Calculated properties

keatite (SiO2) in No. 96, under uniaxial strain of -4.5% in the [110] direction by DFT-r2SCAN → electron effective mass m* 0.53 m₀ [experimental value: SiO2 (amorphous): electron mass 0.5 m_e (film, tunnelling effective mass, thermally grown thin oxide, Fowler-Nordheim tunnelling)]
tetragonal Nb2Rh2AlSb in No. 122 by DFT-r2SCAN (remark: doubtful) → electron effective mass m* 0.20 m₀
rhombohedral Li5HF4 in No. 166 by DFT (LDA) → hole eff. mass (directional harmonic avg.) 1.459 m₀, G_VRH 60.65 GPa, aggregate Young's modulus Y (VRH) 142.7 GPa, C11 157.5 GPa, C12 33.71 GPa
YMnFeGe2 in I-4m2, +1.5% biaxial strain in the (001) plane by DFT (LDA) → net spin moment 0.53 μ_B/atom
o-Ni4B3, at 6 GPa by DFT-r2SCAN → electronic DOS in a window of about ±0.4 eV centered on the Fermi energy 0.319 states/eV per atom
trigonal Ca2TeF2 in No. 164 by DFT-HSE06 → C33 115.2 GPa, C44 33.16 GPa, Hill-averaged Poisson ratio 0.285, polycrystalline longitudinal sound velocity 4.624 km s⁻¹, transverse sound velocity vt of the polycrystalline aggregate 2.537 km s⁻¹, Debye temperature from elastic constants 304.9 K
BaCo2As2 in I4/mmm by DFT-PBEsol → ρ_calc 7.201 g/cm³, mean NN distance 2.502 angstrom, cell length a 3.821 angstrom, unit-cell parameter c 12.79 angstrom, Co-site bond length averaged over the 4 nearest neighbours 2.299 angstrom [experimental value: a = 3.954, c = 12.641 Å (ThCr2Si2-type body-centered tetragonal, 300 K, powder XRD)]
orthorhombic ZrMoSi4C6 in No. 25 by DFT-r2SCAN → electronic DOS in a window of about ±0.4 eV centered on the Fermi energy 0.172 states/eV per atom
Sc2O3 in C2/m, +1.2% shear strain between [001] and [010] by DFT-r2SCAN → mean NN distance 2.037 angstrom, minimum first-shell distance around Sc 2.003 angstrom, longest Sc bond length in the first coordination shell 2.363 angstrom
VAu in Pm-3m by PET-OMat-S (machine-learned potential) → atomic volume 16.5 Å³/atom
hexagonal BaSn2 in No. 191 by PET-OMat-S (machine-learned potential) → formation energy per atom -0.53 eV per atom
trigonal La2PBr2 in No. 164 by HSE06+D3(BJ) (remark: doubtful: it includes the strain energy of another functional's geometry) → formation energy per atom -2.16 eV per atom